Cu2WO4 (space group C2, monoclinic)
functional: HSE06 hybrid DFT
theoretical minimum direct band gap: 2.96 eV
measured: Cu2WO4 (P1): band gap = 1.97 eV (powder, diffuse reflectance)

CuAl2-type Mo2B (211)
functional: r2SCAN meta-GGA
γ_surf: 3.08 J m⁻²

Cs3Y2I9 (space group P-3m1, trigonal)
functional: PBEsol ΔSCF, scaled to measurement
estimated lowest 4f→5d absorption energy of Ce³⁺: 3.33 eV

Mn4Rh3Pd2Hg3 (space group Pmmm, orthorhombic)
functional: r2SCAN meta-GGA
formation energy from the elements: -0.33 eV per atom

AgMo2(PO4)3 (space group C2/c, monoclinic)
functional: r2SCAN+rVV10
formation energy from the elements: -2.10 eV per atom

TiTe4 (332) (space group P4/mcc, tetragonal)
functional: r2SCAN+rVV10
remark: perhaps lowered by a distortion
γ_surf: 0.39 J m⁻²

AgScIn7Al7O24 (space group P3m1, trigonal)
functional: r2SCANh
theoretical energy band gap: 1.67 eV

Sc2GaAlTe6 (space group Pmn21, orthorhombic)
functional: r2SCAN meta-GGA
bulk modulus B: 24 GPa